Task: estimate the r2SCAN+U result for SrNiCr2O8 (R-3).
Answer: volume 12.3 Å³ per atom

Task: estimate the r²SCAN result for NaGaF4 (Pbcn).
Answer: volume 12.2 Å³ per atom

Q: What does r²SCAN give for SrAu4 (C2/m)?
A: The volume is 22.2 Å³ per atom.

Q: What does r2SCAN+U give for Ac3Cu2CoO9 (P-3m1)?
A: The volume is 12.0 Å³ per atom.

Q: What does r²SCAN give for Cu2MnSnSe3S (Cm)?
A: The volume is 22.8 Å³ per atom.

Task: estimate the r2SCAN+U result for CdGaWO5 (C2/c).
Answer: volume 13.3 Å³ per atom

Task: estimate the r²SCAN result for RhPd4Pt15 (P4/mmm).
Answer: volume 15.1 Å³ per atom

Q: What does r2SCAN+rVV10 give for uranyl hydroxide (Pbca)?
A: The volume is 12.2 Å³ per atom.
In the lab, it shows a volume of 12.59 Å³/atom (diffraction).